Calculated properties

Q: What does vdW-DF2 give for Pt substituting for Zn in wurtzite ZnTe (P63mc) (1 in 18) (remark: doubtful: a missing or small moment may come from starting with too little spin, or none)?
A: The calculated widest band gap in the vicinity of the Fermi level is 0.527 eV and the calculated ε(lowest unoccupied) − ε(highest occupied) is 0.000 eV.
Experimentally, ZnTe (P63mc) has a band gap of 2.3 eV (nanostructure, micro-photoluminescence of single nanowires at room temperature).

Q: What does r²SCAN give for a (10-10) slab of rhombohedral CdCN2 (R-3m) (5.1 Å film)?
A: The workfunction is 4.68 eV.

Task: estimate the HSE06 result for tetragonal Hf3Zr2C2N3 (I4mm).
Answer: density of states N(E) averaged over approximately EF ± 0.4 eV 0.211 states/eV per atom

Task: estimate the r2SCAN+rVV10 result for hexagonal HfB2.
Answer: density of states N(E) averaged over approximately EF ± 0.4 eV 0.094 states/eV per atom

Task: estimate the PBEsol result for Zr substituting for Ta in HfTaAg (P4/nmm) (1 in 8).
Answer: density of states N(E) averaged over approximately EF ± 0.4 eV 0.818 states/eV per atom

Q: What does SevenNet-l3i5 (machine-learned potential) give for a neutral missing iron atom (next to 4 Fe and 4 Ni) in inverse Heusler Fe2NiGa (32-atom cell, from the pure elements)?
A: The formation energy is 1.15 eV.

Task: estimate the LDA result for Au substituting for Si in SiN2 (Pa-3) (1 in 8).
Answer: total magnetic moment per cell 1 μB and largest on-site spin moment 0.350 μB

Task: estimate the HSE06 result for zinc replacing niobium in ilmenite-type LiNbO3 (12.5% Zn).
Answer: calculated ε(lowest unoccupied) − ε(highest occupied) 2.596 eV, total magnetic moment per cell 3 μB and largest on-site spin moment 0.860 μB

Q: What does PBEsol give for a (100) slab of triclinic Pb2AuI7 (P-1) (17.3 Å film)?
A: The electron affinity is 4.95 eV.

Q: What does HSE06 give for a (110) slab of tetragonal NaAgC2 (P4/mmm) (13.1 Å film)?
A: The calculated E_gap is 2.56 eV.

Task: estimate the PBEsol result for a (101) slab of tetragonal ZrRh5Al4 (P4/mmm) (8.7 Å film).
Answer: workfunction 3.97 eV

Q: What does TASK give for a (110) slab of orthorhombic HC2N3 (Cmc21) (11.6 Å film)?
A: The IP is 6.67 eV.

Task: estimate the r²SCAN result for tetragonal V3Mo2Al (P4/mmm).
Answer: density of states N(E) averaged over approximately EF ± 0.4 eV 0.806 states/eV per atom

Task: estimate the DD-r2SCANH result for arsenic replacing selenium (site 1 of 4) in trigonal W2CrSe4Te2 (P3m1) (1 in 16) (remark: doubtful: the moment doesn't fit the electron count, so bands are partly filled on this k-mesh).
Answer: calculated ε(lowest unoccupied) − ε(highest occupied) 0.000 eV, total magnetic moment per cell 12.5 μB and largest on-site spin moment 3.264 μB

Q: What does HSE06 give for a neutral O vacancy (4-fold site) in Hf3SiO8 (P-43m) (48-atom cell)?
A: The calculated widest band gap in the vicinity of the Fermi level is 3.597 eV and the calculated ε(lowest unoccupied) − ε(highest occupied) is 3.597 eV.

Q: What does LDA give for monoclinic Sr4CaB3PN5 (Pm) (middle pair) (remark: doubtful: it includes the strain energy of another functional's geometry)?
A: The E(pair) − E(isolated defects) is -1.405 eV.